DFT results

| Crystal | Space group | Case | Functional | Volume [A^3/atom] | measured |
|---|---|---|---|---|---|
| Ru4CuAgPtNi | Pmm2, no. 25 | - | GGA-PBEsol | 13.4 | - |
| Fe4Ni5 | I4/m | at 15 GPa | EAM (force field) | 10.3 | - |
| TiBr2Cl | Amm2, no. 38 | -0.5% biaxial strain in the (100) plane | HSE06+D3 | 28.1 | - |
| zinc telluride | P6_422, no. 181 | -2.4% biaxial strain in the (11-20) plane | PET-MAD-S 1.6 (machine-learned potential) | 25.2 | unstrained ZnTe (F-43m): volume = 28.22 Å³/atom (diffraction) |
| NaHgBr3 | Pm-3m | - | PET-MAD-S 1.6 (machine-learned potential) | 33.6 | - |
| Li2HgSiSe4 | Fmm2 | - | r2SCAN meta-GGA | 24.0 | - |
| Ba9Ge4O | I4/m, no. 87 | +1% uniaxial strain along [001] | HSE06 hybrid DFT | 36.5 | - |
| intermetallic ZrRhGa | P-6m2, no. 187 | - | r2SCAN meta-GGA | 16.8 | - |
| Mg4Pt2GaSn | P-6m2 | - | MACE-MPA-0 (machine-learned potential) | 19.0 | - |
| CsCl-type strontium oxide | - | - | B1WC | 14.6 | SrO (Fm-3m): volume = 17.18 Å³/atom (diffraction) |
| TiTa2SiC4 | P3m1, no. 156 | -1% biaxial strain in the (10-10) plane | r2SCAN meta-GGA | 12.7 | - |
| Al2GaP2As | Imm2 | - | r2SCAN meta-GGA | 21.2 | - |